Computed values

Crystal	Symmetry	Case	Method	Remark	Result	observed
GeInPd2	C222	-	SevenNet-l3i5 (machine-learned potential)	-	lowest optical phonon at the zone centre (negative if imaginary) -53.35 cm⁻¹	-
L10 FeNi	P4/mmm	+1% biaxial strain in the (001) plane	EAM (force field)	-	lowest optical phonon at the zone centre (negative if imaginary) 387.5 cm⁻¹	-
cobalt monoboride (CoB)	Cmcm	-	PBE	-	lowest optical phonon at the zone centre (negative if imaginary) 189.6 cm⁻¹	-
rutile cobalt difluoride	-	+1.6% biaxial strain in the (001) plane, other dimensions held	PBEsol	-	lowest optical phonon at the zone centre (negative if imaginary) 92.05 cm⁻¹	-
Li3N	P6/mmm	-	LDA	-	lowest optical phonon at the zone centre (negative if imaginary) -72.52 cm⁻¹	-
CaCu2O2	I41/amd	-	PBE	-	lowest optical phonon at the zone centre (negative if imaginary) -26.24 cm⁻¹; mean electronic relative permittivity 6.405; long-wavelength refractive index (mean over directions) 2.531	-
Ni2Ta	I4/mmm	-	PBE	-	lowest optical phonon at the zone centre (negative if imaginary) 169.0 cm⁻¹	-
Mg7Mn	Fm-3m	-	PBE	not the ground state	lowest optical phonon at the zone centre (negative if imaginary) 106.4 cm⁻¹	-
PtS2	-	sheet, on the lattice of PtSe2	PBEsol	-	lowest optical phonon at the zone centre (negative if imaginary) 278.7 cm⁻¹	-
fct iron platinum	-	+1.5% biaxial strain in the (001) plane	MEAM (force field)	-	lowest optical phonon at the zone centre (negative if imaginary) 181.7 cm⁻¹	-
InSe	-	sheet, +1% biaxial strain in its plane	AM05	-	lowest optical phonon at the zone centre (negative if imaginary) 36.80 cm⁻¹	-
TiW2Se6	R-3	-	LDA	-	lowest optical phonon at the zone centre (negative if imaginary) -50.25 cm⁻¹	-
ordered Hf0.5Zr0.5O2	P-4m2	+2.4% uniaxial strain along [001]	PBEsol	-	lowest optical phonon at the zone centre (negative if imaginary) 79.46 cm⁻¹; mean electronic relative permittivity 5.313	-
Cs3Nb2O9Ta	P4mm	-	PBEsol	-	lowest optical phonon at the zone centre (negative if imaginary) 36.42 cm⁻¹	-
PtAu	P-6m2	-	PET-OMAD-S (machine-learned potential)	-	lowest optical phonon at the zone centre (negative if imaginary) 40.33 cm⁻¹	-
ordered Sn0.75Si0.25O2	P2	-	MACE-MPA-0 (machine-learned potential)	-	lowest optical phonon at the zone centre (negative if imaginary) 135.9 cm⁻¹	-
CoFeNi6	Fm-3m	-	PET-OMat-S (machine-learned potential)	-	lowest optical phonon at the zone centre (negative if imaginary) 130.2 cm⁻¹	-
LiSScTe	Pmm2	-3% biaxial strain in the (001) plane	PET-OMat-S (machine-learned potential)	-	lowest optical phonon at the zone centre (negative if imaginary) 91.16 cm⁻¹	-
Ba2O6PbZr	P4/mmm	-	MACE-MPA-0 (machine-learned potential)	-	lowest optical phonon at the zone centre (negative if imaginary) 62.79 cm⁻¹	-
rock salt hafnium mononitride	Fm-3m	+2.4% biaxial strain in the (001) plane, other dimensions held	PBEsol	-	lowest optical phonon at the zone centre (negative if imaginary) 441.8 cm⁻¹	-
Li2O	Fm-3m	+2.4% biaxial strain in the (001) plane	PBEsol	-	lowest optical phonon at the zone centre (negative if imaginary) 408.7 cm⁻¹; mean electronic relative permittivity 2.946; long-wavelength refractive index (mean over directions) 1.716; birefringence (extraordinary less ordinary index) 0.006	unstrained Li2O (Fm-3m): electronic permittivity = 2.68 (infrared reflectivity); unstrained Li2O (cubic, Fm-3m): refractive index = 1.644 (at 589 nm, 298 K)
CdO3SZn3	Pm	+1.5% biaxial strain in the (001) plane	PET-OMat-S (machine-learned potential)	-	lowest optical phonon at the zone centre (negative if imaginary) 40.79 cm⁻¹	-
CuAu-ordered In0.5Ga0.5P	-	+1.5% uniaxial strain along [110], other dimensions held	PBEsol	-	lowest optical phonon at the zone centre (negative if imaginary) 80.48 cm⁻¹	-
HfNi2Si3Ti2	Pm	-	PET-OMat-S (machine-learned potential)	-	lowest optical phonon at the zone centre (negative if imaginary) 95.74 cm⁻¹	-